First-principles data

According to r2SCAN+U, F2O4Ru2V in Pbcn has a formation energy per atom of -1.84 eV/atom.
According to r²SCAN, CrEr2Fe2Ge5 in Ibam has a formation energy per atom of -0.40 eV/atom.
According to r²SCAN, HfMoO6Zn in I41/amd has a formation energy per atom of -2.50 eV/atom.
According to r²SCAN, C21LiS4V2 in P1 has a formation energy per atom of -0.28 eV/atom.
According to HSE, Al23KO34 in Amm2 has a formation energy per atom of -3.04 eV/atom.
At the r2SCAN+rVV10 level, ordered BiSb1.5P1.5 in P4/mmm shows a formation energy per atom of 0.31 eV/atom.
At the r²SCAN level, Co3Mn2Si in Cmmm shows a formation energy per atom of -0.33 eV/atom.
According to r²SCAN, MnCoGe2 in P21/m has a formation energy per atom of -0.12 eV/atom.
At the r²SCAN level, CuHf6O13 in P-1 shows a formation energy per atom of -3.46 eV/atom.
At the r²SCAN level, GeO2Ti2 in C2/m shows a formation energy per atom of -2.18 eV/atom.
According to r²SCAN, CoInZn2 in Pmmm has a formation energy per atom of 0.20 eV/atom.
At the HSE level, nickel monoxide in Fm-3m shows a formation energy per atom of -1.48 eV/atom. As measured, it has a formation enthalpy of -239.7 kJ/mol (298 K, Kubaschewski thermochemical tables).
At the r2SCAN+U level, Ge3MoO6 in P-1 shows a formation energy per atom of -1.71 eV/atom.
At the r²SCAN level, Ge3LuNi in Cmmm shows a formation energy per atom of -0.53 eV/atom.
At the r2SCAN+rVV10 level, BFO in P63cm shows a formation energy per atom of -1.44 eV/atom.
According to r2SCAN+rVV10, BiIn2Se5 in C2/m (spin-restricted) has a formation energy per atom of -0.55 eV/atom.
According to r²SCAN, BaMnSbSe4 in P21/c has a formation energy per atom of -1.01 eV/atom.
At the r²SCAN level, BiO3Th in C2/m shows a formation energy per atom of -2.74 eV/atom.
At the r2SCAN+rVV10 level, CuMgAlTe3 in P2221 shows a formation energy per atom of -0.60 eV/atom.
According to r2SCAN+rVV10, Mn2S5SiZn in C222 has a formation energy per atom of -0.94 eV/atom.
At the r²SCAN level, AlFe3N4 in P-43m shows a formation energy per atom of -0.46 eV/atom.
At the r²SCAN level, Al3Co2Fe in P4/mmm shows a formation energy per atom of -0.43 eV/atom.
At the r2SCAN+rVV10 level, Bi3SbTe6 in R3m shows a formation energy per atom of -0.23 eV/atom.
According to r2SCAN+rVV10, MnSb2Se5 in P-1 has a formation energy per atom of -0.41 eV/atom.